Computed values

- Heusler InPd₂Ti: optB88-vdW minimum optical phonon frequency ω_min at the Γ point (imaginary modes negative) 85.72 1/cm
- HfCaO₃ (space group R3c, no. 161): DFT (PBEsol) low-frequency dielectric constant 21.0
- FeZrCa₂O₆ (space group Fm3̄m, no. 225), on the lattice of Ba2ZrFeO6: PET-OMat-S (machine-learned potential) (remark: without LO-TO splitting) maximum zone-center phonon frequency (no LO-TO splitting) 634 1/cm
- AgInSe2 (space group R-3m): hybrid DFT (HSE06) (remark: doubtful) theoretical band gap 0.26 eV [measured: AgInSe2 (chalcopyrite, I-42d): band gap = 1.22 eV (13 K, optical absorption)]
- Al₃N₂As (space group P3m1, no. 156): DFT (LDA) density of states within about 0.2 eV of the Fermi energy 0.195 states/eV per atom
- Ni₄Sr₃BaSi₄ (space group I4mm, no. 107), +2.25% biaxial strain in the (100) plane, other dimensions held: PET-OMAD-S (machine-learned potential) minimum optical phonon frequency ω_min at the Γ point (imaginary modes negative) 38.82 1/cm
- MoReS₃Te (space group P3m1, no. 156), at 3 GPa: r2SCAN+D3(BJ) relative volume change -4.884 %
- Ru2Pt (space group P-62m): r2SCAN+rVV10 theoretical band gap 0.00 eV